compound, space group, case, measured, method, remark, result
ordered La2S1.5Te1.5, #8, "I_Te defect (site 3 of 3), 1 in every 9 substituted", -, PBE+D3(BJ), "doubtful: the moment doesn't fit the electron count, so bands are partly filled on this k-mesh", net spin magnetization integrated over the cell 0.578 μ_B; largest atomic spin magnetic moment 0.025 μ_B
ordered GaP0.5Sb0.5, #31, "(1 0 0) slab, 4.1 Å thick layer", -, SevenNet-l3i5 (machine-learned potential), -, surface energy 0.38 J m-2
Mg4Sb2O, #139, "(0 0 1) slab, 21.6 Å thick layer", -, HSEsol, -, calculated energy gap 0.26 eV
In2AlN2As, #6, "Se_N defect (site 1 of 4), 25% Se substitution", -, DFT-PBE, -, density of states within about 0.4 eV of the Fermi energy 0.191 states/eV per atom
V4Fe4BiSb3, #215, -, -, DFT-PBEsol, doubtful: the gap is so narrow that the bands may be inverted, electron band mass 0.55 mₑ
t-ZrO2, -, "(1 0 0) slab, 5.4 Å thick layer", -, DFT-PBEsol, -, ionization potential 4.75 eV
HfSSe, #164, "neutral V_Se defect, 24-atom simulation cell", -, DFT-r2SCAN, "doubtful: the moment doesn't fit the electron count, so bands are partly filled on this k-mesh", net spin magnetization integrated over the cell 1.55 μ_B; largest atomic spin magnetic moment 0.204 μ_B
ordered PtCoGa1.5Al1.5, #6, -, -, PET-OMat-S (machine-learned potential), -, volume 15.2 Å3/atom
Ti5C2N3, #71, "(0 1 0) slab, 6.4 Å thick layer", -, DFT-PBE, -, WF 3.33 eV
ordered WS1.5Se0.5, #26, "two-dimensional structure, 1-layer slab", -, SevenNet-0+D3(BJ) (machine-learned potential), -, formation energy from the elements -0.82 eV atom⁻¹
MnFeNi, #47, -, -, DFT-PBEsol, doubtful, formation energy from the elements 0.00 eV atom⁻¹
LiNbO3, C2/c, "(001) surface, 4.9 Å film", -, r²SCAN+D3(BJ)-ATM, doubtful: it includes the strain energy of another functional's geometry, surface energy 1.81 J m-2
Ga2AlP2Sb, Imm2, "neutral P vacancy (next to 4 Ga), under -2.25% of biaxial strain in the (001) plane ({001} on the underlying tetragonal axes), 30-atom cell", -, DFT-PBEsol, -, calculated energy of the lowest unoccupied state relative to the highest occupied state 0.000 eV
MnZnCl4, #12, "two-dimensional structure, 2 layers thick", -, rVV10, -, cleavage energy 0.27 J m-2
ordered Hf0.5Zr0.5O2, #4, -, -, DFT-PBEsol, -, calculated minimum direct band gap 3.790 eV
LiAg2, #164, -, -, DFT-PBE, -, density of states within about 0.2 eV of the Fermi energy 0.288 states/eV per atom; average vF 10.93 10⁵ m/s
TaNbAs4, Cm, "(010) surface, 5.1 Å film", -, DFT-r2SCAN, -, WF 4.49 eV
wurtzite AlP, #186, "(11-20) slab, 9.7 Å thick layer", -, MACE-MPA-0 (machine-learned potential), -, surface energy 0.79 J m-2
ThNi2Ge2, #139, "Sb_Ge defect, (001) biaxial strain ε∥ = +0.75% (ordered-cell indexing), 5.56% Sb", -, DFT-PBEsol, -, density of states within about 0.4 eV of the Fermi energy 0.625 states/eV per atom
LiI, -, "slab cut parallel to the (110) plane, t ≈ 11 Å, outermost I atoms replaced with H", -, DFT-PBEsol, -, ionization potential 4.13 eV
HfNb3C4, #166, "Zr_Hf defect, 1 in every 4 substituted", -, DFT-r2SCAN, doubtful, substitution energy E_sub 0.24 eV
ordered Ti0.5Zr0.5N, #123, "(1 1 0) slab, 4.4 Å thick layer", -, optB88-vdW, -, density of states within about 0.2 eV of the Fermi energy 0.560 states/eV per atom
HfTaTe4, P2/m, -, -, MS2, -, density of states within about 0.4 eV of the Fermi energy 0.494 states/eV per atom
ilmenite-type MgGeO3, -, -, "MgGeO3 (Pbca): optical gap 5.68 eV (polycrystal, 295 K, diffuse reflectance)", HSE06@PBE, -, calculated largest Eg near the Fermi energy 5.377 eV; calculated energy of the lowest unoccupied state relative to the highest occupied state 5.377 eV